GAM gives CsF7HI [P-1, No. 2] (remark: doubtful: it includes the strain energy of another functional's geometry) a formation energy from the elements of -2.00 eV/atom.

vdW-DF2 gives Ag2Br4Pb [C2/m, No. 12] (remark: doubtful: it includes the strain energy of another functional's geometry) a formation energy from the elements of -0.80 eV/atom.

HSE06 gives strontium molybdate (SrMoO4) [P2_1/c, No. 14] a formation energy from the elements of -2.53 eV/atom. Measurements on SrMoO4 (I41/a) find a formation enthalpy of -2.674 eV/atom (powder, 298.15 K, solution calorimetry).

r2SCAN gives Co5Ge3 [P63/mcm] a formation energy from the elements of 0.03 eV/atom.

TM predicts that a sheet of TiCr3Te8 [R-3m] (1 layer) (remark: doubtful: it includes the strain energy of another functional's geometry) has a formation energy from the elements of -0.31 eV/atom.

PBEsol gives As3Bi2Ni4PSb2 [P1, No. 1] a formation energy from the elements of -0.20 eV/atom.

PBEsol gives a 2D sheet of NbTe8W3 a formation energy from the elements of -0.16 eV/atom.

PET-OMat-S (machine-learned potential) predicts that Bi3In8P5 [C2, No. 5] has a formation energy from the elements of -0.02 eV/atom.

LDA predicts that FeSiU [Pnma, No. 62] (remark: doubtful: it includes the strain energy of another functional's geometry) has a formation energy from the elements of -0.49 eV/atom.

PET-OMat-S (machine-learned potential) gives HgMg2S4Zn [I-42m, No. 121] a formation energy from the elements of -0.94 eV/atom.

AM05 gives magnesium orthosilicate (Mg2SiO4) [Fddd, No. 70] (remark: doubtful: it includes the strain energy of another functional's geometry) a formation energy from the elements of -2.70 eV/atom. In the lab, Mg2SiO4 (forsterite, Pnma) shows a formation enthalpy of -2172 kJ/mol (298 K, high-temperature solution calorimetry).

r2SCAN gives NiO4Zn3 [Cmmm, No. 65] (remark: not the ground state) a formation energy from the elements of -1.43 eV/atom.